DFT results

1. Cd7Se5Te2 (R3m), Hg_Cd defect (site 7 of 7), 1 in every 21 substituted: r2SCAN meta-GGA lattice parameter a 4.425 Å, length of lattice vector c 75.84 Å, avg. dopant–NN distance (4 neighbors) 2.741 Å, volumetric strain based on volume per atom 0.116 %
2. Cu2HfS2Se (C2/m), (001) surface, 13.3 Å film: vdW-DF3-opt2 CBM depth below vacuum 4.1 eV
3. RhCu2(0001) (P-3m1), 18.8 Å thick layer: HSE12s electronic DOS in a window of about ±0.2 eV centered on the Fermi energy 0.388 states/eV per atom
4. In2Al2N3P (P3m1): r2SCAN meta-GGA lattice parameter a 3.425 Å, length of lattice vector c 11.68 Å, ρ_calc 4.992 g/cm3, average nearest-neighbor distance 2.034 Å, separation of the closest pair of atoms 1.872 Å
5. KLiCu2Br4 (I222), Na_Li defect, 1 in every 4 substituted: r2SCAN+D3(BJ)-ATM computed largest gap near EF 2.267 eV, computed energy of the lowest unoccupied state relative to the highest occupied state 2.267 eV
6. Al3NP2 (P-4m2): PBEsol+D3 computed largest gap near EF 0.327 eV, computed energy of the lowest unoccupied state relative to the highest occupied state 0.327 eV
7. rock salt AgCl (Fm-3m): r2SCAN meta-GGA lattice parameter a 5.545 Å; vs lab value: a = 5.55 Å
8. Sc5ZrAu4(101) (P4/mmm), 9.8 Å thick layer: mBEEF (remark: doubtful: it includes the strain energy of another functional's geometry) E_surf 1.5 J/m^2